Simulation summary

[HSE06] GdSF (P4/nmm), As(S), 1 of 8 replaced (remark: doubtful): calculated largest gap near E_F = 0.735 eV; vs experiment: undoped GdSF (P4/nmm): band gap 2.53 eV (optical absorption edge)
[r2SCAN+rVV10] SiO₂ (P6₃22), H(O) (site 1 of 2), 1 of 24 replaced: net μ_spin per cell = 1 μB, highest spin moment of any atom = 0.206 μB
[r2SCAN] Pd₁₂In₃Sn (P4/mmm): a-axis length = 3.997 angstrom, cell parameter along the c axis = 16.02 angstrom
[HSE06] CsBeF3 (P212121), (001) surface, 19.4 Å film (remark: doubtful: it includes the strain energy of another functional's geometry): surface energy = 0.11 J/m2
[PBEsol+U+SOC] (010) NdH₂O₂Cl surface (P2₁/m), 5.7 Å thick film: net magnetization = 0.49 μB per atom
[PET-OMat-S (machine-learned potential)] VMoSi₄ (Cmme): Θ_D (elastic) = 705.1 K
[r2SCAN] Cd7HgS6Te2 (P3m1), neutral Cd interstitial, 48-atom cell, from the pure elements: energy of formation = 1.72 eV
[PBEsol] UCoSn (P-62m), (10-10) surface, 12.0 Å film: work function Φ = 3.29 eV
[PBEsol+DMFT] Ni₂V₂O₇ (C2/m), S(O) (2-fold site), 1 of 21 replaced: highest long-lived on-site d-electron moment in the paramagnetic (PM) phase = 1.871 μB, largest unscreened (instantaneous) d-shell local moment = 1.913 μB
[MS0] (101̄0) Na₆OTe₂ surface (P3̄m1), 11.8 Å thick film (remark: doubtful: it includes the strain energy of another functional's geometry): surface energy = 0.40 J/m2
[revTPSS] InAl₅P₆ (C222), neutral Cuᵢ, 24-atom simulation cell, with respect to the elemental phases (remark: doubtful: it includes the strain energy of another functional's geometry): energy of formation = 1.83 eV
[HSE06] LaCu₂Ga₃ (P6/mmm): density of states within about 0.4 eV of the Fermi energy = 0.264 states/eV per atom
[MACE-MPA-0+D3(BJ) (machine-learned potential)] In4TeS3 (Pm) (remark: doubtful: it relaxed to a cell whose proportions differ from the given one's by over 8%): VRH shear modulus G = 17.66 GPa, E_Hill = 46.00 GPa, polycrystalline Poisson's ratio ν (Hill average) = 0.303
[r2SCAN+rVV10] Ba₄Pd₃ (I4̄3d), Li(Pd), 1 of 12 replaced (remark: doubtful): substitution energy E_sub = 1.62 eV
[mTASK] ScZrBi, film, in (001) orientation,, thickness ≈ 8 Å, indices referred to the ordered cell: density of states within about 0.2 eV of the Fermi energy = 0.547 states/eV per atom
[r2SCAN+D3(BJ)] VSnS₂Se₂ (P3̄m1): density of states within about 0.4 eV of the Fermi energy = 0.316 states/eV per atom, spin polarization around the Fermi energy = 82.71 %, highest spin moment of any atom = 1.380 μB